CGe13Si2 (P3m1), +2% biaxial strain in the (0001) plane by DFT-HSE06 => computed Eg 0.00 eV
RuTi2PbO6 (Fm-3m, No. 225), at 8 GPa by DFT-r2SCAN => atomic volume 11.4 A^3/atom
RuTa8 (I4/mmm, No. 139) by DFT-PBEsol => atomic volume 17.1 A^3/atom
TiRuNi2Si5 (P3m1) by MS2 => computed Eg 0.00 eV
ReNi4 (I4/m) by DFT-HSE06 => C33 384.7 GPa, C44 179.5 GPa, ν_VRH 0.294, isotropic aggregate VP 5.916 km/s, speed of sound (shear waves, polycrystal) 3.193 km/s, θD from elastic constants 476.2 K
C10H14O4Pt (P-1, No. 2), -0.8% biaxial strain in the (001) plane by r2SCAN+rVV10 => atomic volume 8.9 A^3/atom; vs experiment: unstrained C10H14O4Pt (P-1): volume = 9.54 Å³/atom (200 K, diffraction)
CoPt6Fe5 (Cmmm), at 5 GPa by EAM (force field) => atomic volume 12.6 A^3/atom
ZnHg2Mg2Te5 (R3m, No. 160) by DFT-PBEsol => heat of formation -0.44 eV per atom